HSE06 gives Cs2ScAgF6 [Fm-3m, #225] a cell volume per atom of 18.7 Å³/atom.

r2SCAN gives RuSn2 [P4/mmm, #123] a cell volume per atom of 20.6 Å³/atom. In the lab, RuSn2 (I4/mcm) shows a volume of 19.37 Å³/atom (diffraction).

PET-OMat-S (machine-learned potential) gives K2H2Te [C2/c, #15] a B0 of 13 GPa.

MACE-MPA-0 (machine-learned potential) predicts that silicon(IV) oxide [P6_322, #182] (ε = -3% along [1-100], all other strain components zero) has a strain energy of 2.815 meV atom⁻¹ and a uniaxial stress (+ tensile, − compressive) of -2.114 GPa.

r2SCAN predicts that NaAg3HfTe4 [P-43m, #215] has a B0 of 29 GPa.

TM predicts that CuF2 [I4/mmm] (remark: not the ground state) has a net magnetic moment μ of 0.00 μB per atom.

LAK predicts that BaAl2Hf2O8 [P-3, #147] has a harmonic mean of the directional hole effective masses of 4.896 m₀.

PBEsol gives MnFe5CoGe [P2/m, #10] (under biaxial strain of +1% in the (100) plane) a spin polarization near the Fermi level of 2.49 %, a largest on-site spin moment of 2.416 μ_B, a strain energy of 3.024 meV atom⁻¹ and an average of the two in-plane principal stresses (tension taken as positive) of 4.233 GPa.